[RPBE] Ti₂CSi (Pmc2₁), (010) facet, t_film = 4.7 Å: density of electronic states g(E) within roughly 0.2 eV on either side of the Fermi level = 0.883 states/eV per atom
[DFT-LDA] Ru, (0001) film, about 13 Å thick, with Pd for the outermost Ru: density of electronic states g(E) within roughly 0.2 eV on either side of the Fermi level = 1.039 states/eV per atom
[r²SCAN+rVV10] SnGe₂O₆ (C2), neutral Va_{O} center (site 3 of 3), 36 atoms per supercell: calculated maximum gap around the Fermi energy = 3.055 eV, calculated energy gap between occupied and unoccupied states = 3.055 eV
[DFT (PBE)] Al2CS (R3m), (11-20) surface, 6.9 Å film: average nearest-neighbour interatomic distance = 2.007 Å, vertical distance between the film's topmost and bottommost nuclei = 5.622 Å, smallest interatomic separation = 1.853 Å
[DFT (PBE)] Ga₂AlN₃ (P3m1), Si_{Ga} center (site 2 of 2), 1/8 substitution: a = 3.179 Å, lattice parameter c = 7.763 Å, ⟨d⟩ from the doped site to its 4 NNs = 1.797 Å, relative change in volume per atom = -0.567 %
[DFT (PBE)] Zr₆MnTe₂ (P31m): density of electronic states g(E) within roughly 0.4 eV on either side of the Fermi level = 0.849 states/eV per atom, near-EF spin polarization = -7.50 %, largest local spin magnetic moment μ_spin = 1.474 Bohr magnetons
[DFT (PBE)] NbFe₆Ge₆ (P6/mmm), (10-11) facet, t_film = 11.5 Å: surface energy σ = 1.37 J/m2
[DFT (PBE)] CoFe₂O₄ (cobalt ferrite) (Fd-3m) (remark: doubtful): average nearest-neighbour interatomic distance = 1.929 Å, mean bond length at the Co site for 4-fold coordination = 1.923 Å
[DFT (PBE)] PbSn₂SSe₂ (P-3m1), (10-10) facet, t_film = 14.5 Å: ionisation energy = 4.45 eV
[DFT (PBE)] K₂ZrF₆ (potassium fluorozirconate) (C2/c): V/N = 15.3 A^3/atom [lab value: volume 14.49 Å³/atom (295 K, diffraction)]
[r2SCAN meta-GGA] TiTaGe₂ (Amm2), (010) facet, t_film = 4.5 Å (remark: doubtful: it includes the strain energy of another functional's geometry): surface energy σ = 1.67 J/m2
[DFT (PBE)] FePt2Ni (P4/mmm), (110) surface, 5.8 Å film: average nearest-neighbour interatomic distance = 2.626 Å, vertical distance between the film's topmost and bottommost nuclei = 3.774 Å, smallest interatomic separation = 2.607 Å
[DFT (PBEsol)] Co₃Pd (Pmmm), (110) facet, t_film = 6.2 Å: surface energy σ = 2.14 J/m2
[DFT (PBEsol)] MoRu₂Al (Fm-3m), Re_{Mo} center, 1/8 substitution (remark: doubtful): density of electronic states g(E) within roughly 0.4 eV on either side of the Fermi level = 0.807 states/eV per atom
[r²SCAN+D3(BJ)-ATM] δ-AuSn (P63/mmc), (10-10) surface, 3.8 Å film: density of electronic states g(E) within roughly 0.2 eV on either side of the Fermi level = 0.633 states/eV per atom
[PET-OMat-S (machine-learned potential)] AuPTeI (Pmc21) (remark: doubtful: the cell and its end members may not have kept one structure): energy relative to the composition-weighted average of AuTe₂I and AuP₂I in their Pmma forms = 26.26 meV atom⁻¹
[PET-MAD-S 1.6 (machine-learned potential)] InGaNAs (R3m), neutral As-on-Ga antisite, 28-atom cell, from the pure elements: formation energy = 2.12 eV
[PBE+D3(BJ)] ordered Sb₂Se₁.₅Te₁.₅ (Pm): mean interlayer d-spacing = 9.672 Å
[DFT (PBE)] theta-TaN (P-6m2), neutral Ta vacancy, 36-atom cell, N-rich: formation energy = 1.05 eV
[DFT-LDA] Ti4CN3 (C2/m), (010) surface, 7.5 Å film (remark: doubtful): density of electronic states g(E) within roughly 0.2 eV on either side of the Fermi level = 0.377 states/eV per atom
[PBE+D3(BJ)] Re2Mo2S5Se3 (Pm): ΔEf = -0.59 eV per atom
[DFT (PBE)] VTaSe4 (Cmmm), (100) surface, 8.7 Å film: work function φ = 5.22 eV
[DFT (PBEsol)] TaVCN (Cm): ΔEf = -0.74 eV per atom
[HSE06@PBE] ordered Ga₀.₅Al₁.₅O₃ (R3), neutral Ga_{Al} center (site 2 of 3), 40 atoms per supercell: calculated maximum gap around the Fermi energy = 6.138 eV, calculated energy gap between occupied and unoccupied states = 6.138 eV [lab value: Ga0.5Al1.5O3 (alloy, R-3c): band gap 7.88 eV (film, XPS energy-loss onset)]